Crystal & System & Theory & Volume [Å³ per atom] & lab value \\
\hline
orthorhombic perovskite YInO$_{3}$ & +1.6% biaxial strain in the (010) plane & DFT (PBEsol) & 12.9 & unstrained YInO3 (P63cm): volume = 13.86 Å³/atom (diffraction) \\